Calculated properties

Formula & Space group & Functional & Remark & Calculated band gap [eV] & measured \\
\hline
Ca6ZrSe8 & Fm-3m & r2SCAN+rVV10 & - & 1.99 & - \\
BaHf(BO$_3$)$_2$ & R-3c, no. 167 & DFT-r2SCAN & - & 5.40 & - \\
CaLaPt$_8$B$_2$ & P6/mmm, no. 191 & DFT-r2SCAN & - & 0.00 & - \\
Hg2PI & Pmma & HSE06+D3 & - & 1.74 & - \\
V$_2$SiO$_4$ & Fd-3m, no. 227 & DFT-HSE06 & - & 3.07 & - \\
In4SeS5 & Pmmn & r2SCANh & - & 1.39 & - \\
LaZrTa3O11 & C2221 & DFT-r2SCAN & - & 4.21 & - \\
Cs3TlF6 & I4/mmm & DFT-HSE06 & - & 5.12 & - \\
SiTe$_2$ (silicon ditelluride) & P2$_1$/c, no. 14 & DFT-HSE06 & - & 1.35 & - \\
beta-bismuth monoiodide & C2/m, no. 12 & DFT-HSE06 & without spin-orbit coupling & 1.25 & band gap 0.14 eV (ARPES on cleaved) \\
Na$_2$Sc$_2$Sb$_2$O & I4/mmm, no. 139 & DFT-HSE06 & without spin-orbit coupling & 0.15 & - \\
Cu$_3$TaTe$_4$ (copper tantalum telluride) & P-43m, no. 215 & r2SCAN+rVV10 & - & 1.25 & - \\
CsLiCl$_2$ & C2/c, no. 15 & DFT-r2SCAN & - & 5.92 & - \\
Ca3Ga2O6 & I4/mmm & DFT-HSE06 & - & 3.29 & - \\
FeCo$_5$Ga$_4$ & R-3m, no. 166 & DFT-r2SCAN & - & 0.00 & - \\
Ag2HgGeSe4 & P1 & DFT-HSE06 & - & 1.18 & - \\
LiVHP$_3$O$_{10}$ & Pca2$_1$, no. 29 & r2SCAN+U+rVV10 & - & 1.70 & - \\
Ca$_2$Zn$_3$Sn$_6$ & Cmcm, no. 63 & DFT-HSE06 & - & 0.00 & - \\
InAsS$_3$ & Cm, no. 8 & G0W0 with spin-orbit coupling & - & 1.56 & - \\
Ag$_2$CdSiTe$_3$Se & P1, no. 1 & GW (G0W0@r2SCAN) & - & 1.64 & - \\
zinc-blende ZnS & F-43m & DFT-HSE06 & - & 3.43 & band gap 3.6 eV (sphalerite, at Γ) \\
CoNb$_2$O$_6$ (cobalt niobate) & P4$_2$/mnm, no. 136 & DFT-HSE06 & - & 3.07 & - \\
Ga$_2$GeSe & I-42d, no. 122 & DFT-HSE06 & - & 1.28 & - \\
Na$_2$CrF$_4$ & P2$_1$/c, no. 14 & r2SCAN+U & - & 2.42 & - \\
LiPN2 & I-42d & r2SCANh & - & 5.10 & - \\
Mg$_2$ZnTe$_3$ & Cc, no. 9 & DFT-HSE06 & - & 2.93 & - \\
SrAgTeF & P4/nmm & DFT-HSE06 & - & 2.29 & - \\
Nd$_2$Cu$_2$Hg & Cmmm, no. 65 & DFT-r2SCAN & 4f levels left out & 0.00 & - \\
BeMoO4 & I-4 & DFT-HSE06 & - & 5.55 & - \\
Rb$_2$Pb$_2$O$_3$ & I2$_1$3, no. 199 & DFT-HSE06 & - & 2.49 & - \\
Fe$_5$Ir$_3$ & Cmmm, no. 65 & DFT-r2SCAN & - & 0.00 & - \\
KSbO$_2$ & C2/c, no. 15 & DFT-HSE06 & - & 2.93 & - \\